Computed values

Hg3SnS2Te2 [P4/mmm] was studied in DFT-PBEsol, where its mean atomic volume equals 24.8 Å3/atom.
Within HSE06@PBE, trigonal Ba3ZrSn2O9 [P-3m1] is found to have a computed E_g of 4.14 eV.
In experiments on LiFeAs (P4/nmm), the volume is 14.94 Å³/atom (100 K, diffraction). Within SevenNet-l3i5 (machine-learned potential), tetragonal LiFeAs [P4/nmm] (remark: doubtful: it relaxed to a cell whose proportions differ from the given one's by over 8%) is found to have a mean atomic volume of 15.1 Å3/atom.
cubic BaZrO3 [Pm-3m] (at 9 GPa) was studied in DFT-PBE, where its conduction-band effective mass equals 0.48 mₑ.
Within DFT (r2SCAN), monoclinic ordered Hf0.75Zr0.25S2 [P2/m] (remark: doubtful) is found to have a conduction-band effective mass of 0.59 mₑ.
Within hybrid DFT (HSE06), GaAlNP [R3m] (at 5 GPa) is found to have a computed E_g of 0.00 eV.
Experimentally, LiTaO3 (R3c) has a density of 7.465 g/cm³ (congruent, 48.5% Li/(Li+Ta), bulk). Within DFT-PBEsol, orthorhombic LiTaO3 [Cmcm] is found to have a length of lattice vector a of 6.589 Å, a cell length b of 7.527 Å, a c-axis lattice parameter of 5.635 Å, a density of 5.606 g/cm3, an average nearest-neighbor distance of 1.903 Å and a shortest Li–neighbor distance in the first coordination shell of 1.971 Å.
In the lab, HfO2 (phase not stated) shows a band gap of 6.0 eV (gate oxide). Within GW (G0W0 from PBEsol), anatase HfO2 [I41/amd] is found to have a computed E_g of 6.45 eV.
Within PET-OMat-S (machine-learned potential), Zn4S2SeTe [P3m1] is found to have a lowest optical phonon frequency at Γ (imaginary shown as negative) of 38.13 cm⁻¹.
tetragonal RhCuAl4 [I422] (+2% uniaxial strain along [110]) was studied in rSCAN, where its electronic DOS in a window of about ±0.2 eV centered on the Fermi energy equals 0.373 states/eV per atom.
Within vdW-DF-cx, monoclinic V2H [C2/m] (remark: doubtful: it includes the strain energy of another functional's geometry) is found to have a formation energy of -0.20 eV atom⁻¹.
Within MACE-MPA-0 (machine-learned potential), tetragonal PdFeCo3Ni3 [P4mm] is found to have a lowest optical phonon frequency at Γ (imaginary shown as negative) of 124.4 cm⁻¹.
Within DFT-PBEsol, tetragonal TiTaNbSi3 [I4mm] is found to have a mean atomic volume of 16.4 Å3/atom.
A sheet of InGaTe2 was studied in DFT-PBE, where its ionization potential (IP) equals 5.37 eV.
Within PET-OMAD-S+D3(BJ) (machine-learned potential), trigonal MgZn2S3 [P3m1] (+3% biaxial strain in the (0001) plane) (remark: without LO-TO splitting) is found to have a highest phonon wavenumber at q = 0 (without LO–TO splitting) of 375 cm⁻¹.
Within DFT-PBEsol, Ta3WC4 [R-3m] (+1% uniaxial strain along [0001]) is found to have a length of lattice vector a of 3.117 Å, a c-axis lattice parameter of 30.89 Å, a density of 14.85 g/cm3, an average nearest-neighbor distance of 2.205 Å, a shortest Ta–neighbor distance in the first coordination shell of 2.212 Å and a longest Ta bond length in the first coordination shell of 2.225 Å.